Compound  Space group  Theory  V/N [A^3/atom]  experiment
lead(II) metasilicate (PbSiO3)  P2/c, No. 13  SCAN  15  volume 14.93 Å³/atom (diffraction)
AlB2-type holmium diboride  -  HSE06+D3  11  volume 11.85 Å³/atom (diffraction)
La2ZrS5  Pnma, No. 62  PBE+D3  21  volume 21.71 Å³/atom (100 K, diffraction)
monoclinic aluminium molybdate  -  r2SCAN meta-GGA  15  -
inverse spinel cobalt gallate  Imma, No. 74  rev-vdW-DF2  10  -
CsOH  Cmc21  DFT (PBE)  20  -
NiCO3  R-3c  r2SCAN+rVV10  9  volume 9.05 Å³/atom (diffraction)
CdCl2-type nickel diiodide  -  PBE+D3  28  -
CsIO3  R3m  r2SCAN0  20  volume 20.37 Å³/atom (296 K, diffraction)
defect chalcopyrite ZnGa2Se4  I-4  HSE06 hybrid DFT  25  -
ScCo2  Fd-3m  DFT-LDA  12  volume 13.63 Å³/atom (diffraction)
ScCl3  R-3  HSE06 hybrid DFT  31  volume 26.11 Å³/atom (293 K, diffraction)